[PBE] ZrSi (zirconium silicide) (Cmmm): atomic volume = 18.2 Å³/atom; vs lab value: ZrSi (Cmcm): volume 17.49 Å³/atom (diffraction)
[GFN1-xTB (tight binding)] InGa₂PAs₂ (P3m1), +1% uniaxial strain along [11-20]: atomic volume = 24.1 Å³/atom
[PBE] ScAlGa6O12 (P1): atomic volume = 11.1 Å³/atom
[PBE] MoAl₂ intermetallic (I4/mmm): atomic volume = 15.5 Å³/atom
[r2SCAN] MgGeN₂ (R3m), +1.6% biaxial strain in the (0001) plane: atomic volume = 12.2 Å³/atom
[PBE] Rb2Sn2O5 (P4/mmm): atomic volume = 16.8 Å³/atom
[r2SCAN] Ni₂Au₃Al₃ intermetallic (P4mm): atomic volume = 14.5 Å³/atom
[PET-OMat-S (machine-learned potential)] HfZrN2 (P-6m2), +0.8% uniaxial strain along [1-100]: atomic volume = 12.0 Å³/atom
[LDA] cubic perovskite CsPbF₃, +1% biaxial strain in the (001) plane: atomic volume = 21.3 Å³/atom; vs lab value: unstrained CsPbF3 (Pm-3m): volume 22.12 Å³/atom (diffraction)
[PBEsol] Sn₂Ge₃Si₃ (Cm): atomic volume = 24.3 Å³/atom
[PBE+U] KGdAsP (P2₁2₁2₁): atomic volume = 29.0 Å³/atom
[PET-OMat-S (machine-learned potential)] W₂MoO₉ (tungsten molybdenum oxide) (P4/mmm), at 2 GPa: atomic volume = 14.1 Å³/atom
[PET-OMat-S (machine-learned potential)] La2CH2 (I-4m2): atomic volume = 26.2 Å³/atom
[PET-MAD-S 1.6 (machine-learned potential)] Ag2CuAl2 (Immm): atomic volume = 15.5 Å³/atom
[PBEsol] Ti₂RuCu intermetallic (P4/mmm): atomic volume = 14.1 Å³/atom
[MACE-MPA-0 (machine-learned potential)] NbTi₃O₈ (niobium titanium oxide) (P2/m): atomic volume = 11.1 Å³/atom
[PBE] FeNi₄ intermetallic (C2/m), +1.6% uniaxial strain along [100]: atomic volume = 11.1 Å³/atom
[PET-OMat-S (machine-learned potential)] GaIn₂As₃ (gallium indium arsenide) (Cmcm), at 1 GPa (remark: doubtful: it relaxed to a cell whose proportions differ from the given one's by over 8%): atomic volume = 26.1 Å³/atom
[MACE-MPA-0 (machine-learned potential)] W₂MoSi₆ (tungsten molybdenum silicide) (C222), +2.4% biaxial strain in the (100) plane: atomic volume = 13.9 Å³/atom
[PBEsol] rhombohedral LaGaO₃, -0.75% biaxial strain in the (0001) plane: atomic volume = 11.6 Å³/atom; vs lab value: unstrained LaGaO3 (R-3c): volume 11.91 Å³/atom (diffraction)
[PBE] TaWC₂ (tantalum tungsten carbide) (R3̄m), +0.8% uniaxial strain along [1-100]: atomic volume = 10.8 Å³/atom
[SevenNet-0 (machine-learned potential)] Sn₄S₅Se₃ (Cm), -0.8% biaxial strain in the (001) plane: atomic volume = 25.6 Å³/atom
[Stillinger-Weber (force field)] CdZn₃S₂Se₂ (R3m), -1.2% biaxial strain in the (11-20) plane: atomic volume = 22.1 Å³/atom
[PBE] AgCo₂Sn intermetallic (F4̄3m): atomic volume = 15.2 Å³/atom